Calculated properties

With PBEsol, we obtain for ordered Hg0.75Zn0.25Se (I-42m) a mean atomic volume of 27.0 Å3/atom. With PBEsol, we obtain for WRu5 (P-62m) a mean atomic volume of 13.7 Å3/atom. Calculations on PdAu2Zn2 (R-3m) with HSE06 yield a mean atomic volume of 15.6 Å3/atom. With BLYP, we obtain for Ti3WZn2 (P4/mmm) a mean atomic volume of 16.5 Å3/atom. With SCAN, we obtain for MoNb2N3 (P63/mmc) a mean atomic volume of 10.6 Å3/atom. Calculations on BaAlSb2O8 (P-3m1) with r2SCAN yield a mean atomic volume of 16.5 Å3/atom. Calculations on ZrSn3S6Te2 (P3m1) with r2SCAN+D3(BJ)+SOC yield a mean atomic volume of 25.0 Å3/atom. Calculations on hexagonal Pd2Ge (+1% equibiaxial strain in (0001)) with r2SCAN+SOC yield a mean atomic volume of 15.1 Å3/atom. With rVV10, we obtain for Ir3Zn (Cmmm) a mean atomic volume of 14.9 Å3/atom. Calculations on Li2HgSnSeTe3 (Cm) (uniaxially strained by +1.6% along [010]) with PET-OMat-S (machine-learned potential) yield a mean atomic volume of 32.1 Å3/atom. Calculations on SrPdCd4 (P-6m2) with vdW-DF-cx yield a mean atomic volume of 22.9 Å3/atom. Calculations on SrYPt2Zn2 (P-3m1) with PET-OMat-S (machine-learned potential) yield a mean atomic volume of 22.2 Å3/atom. With LDA, we obtain for CaPtCuSi2 (I-4m2) a mean atomic volume of 16.1 Å3/atom. Calculations on RbLiHgF6 (P312) with r2SCAN+SOC yield a mean atomic volume of 17.3 Å3/atom. Calculations on Ti2Pb (Cmcm) with MS-PBEl yield a mean atomic volume of 19.1 Å3/atom. With PET-MAD-S 1.6 (machine-learned potential), we obtain for Nb5Mo (P4/mmm) a mean atomic volume of 17.8 Å3/atom. Calculations on NiCu2Al (I4/mmm) with r2SCAN yield a mean atomic volume of 11.6 Å3/atom. Calculations on BaSnPbO3 (Cc) with PBEsol yield a mean atomic volume of 20.9 Å3/atom. Calculations on LaSi2Sb (P4/mmm) with PBEsol yield a mean atomic volume of 21.7 Å3/atom. With LDA, we obtain for NaAlSe2 (C2/c) (remark: doubtful: it relaxed to a cell whose proportions differ from the given one's by over 8%) a mean atomic volume of 22.6 Å3/atom. With r2SCAN+D3(BJ), we obtain for Sn3TeSe5 (R3) a mean atomic volume of 27.4 Å3/atom. Calculations on ordered Cu2ZnSiSe3.5S0.5 (Pm) with r2SCAN yield a mean atomic volume of 20.7 Å3/atom. Calculations on CV2 (P-3m1) (uniaxially strained by +2% along [0001]) with r2SCAN yield a mean atomic volume of 10.9 Å3/atom. In the lab, unstrained CV2 (Pbcn) shows a volume of 10.99 Å³/atom (diffraction). With PET-OMat-S (machine-learned potential), we obtain for Cu2GeS3 (P31m) a mean atomic volume of 19.1 Å3/atom. With LDA, we obtain for VTa2Nb2 (C2/m) a mean atomic volume of 16.3 Å3/atom. Calculations on Ta3Nb2Au (P4/mmm) with SevenNet-l3i5 (machine-learned potential) (remark: doubtful: it relaxed to a cell whose proportions differ from the given one's by over 8%) yield a mean atomic volume of 18.3 Å3/atom. Calculations on RhPdCuAl (F-43m) with optB88-vdW yield a mean atomic volume of 13.7 Å3/atom. With BEEF-vdW, we obtain for Ag4LiI5 (R-3m) a mean atomic volume of 30.1 Å3/atom. With HSE03+SOC, we obtain for HfV2Ga4 (I4/mmm) a mean atomic volume of 15.2 Å3/atom. With MACE-MPA-0+D3(BJ) (machine-learned potential), we obtain for ordered VI0.25Br1.75 (P3m1) (remark: not the ground state) a mean atomic volume of 26.2 Å3/atom. With GFN1-xTB (tight binding), we obtain for ordered InAs0.25P0.75 (Pm-3m) (uniaxially strained by -2% along [110]) a mean atomic volume of 19.7 Å3/atom. With LDA, we obtain for Li3PO4 (lithium orthophosphate) (I-42m) a mean atomic volume of 9.2 Å3/atom. Measurements on Li3PO4 (Pnma) find a volume of 9.93 Å³/atom (diffraction).